Calculated properties

Measurements on PtTl2 (I4/mcm) find a volume of 21.58 Å³/atom (diffraction). r2SCAN gives PtTl₂ (#140) a volume of 22.6 Å³/atom.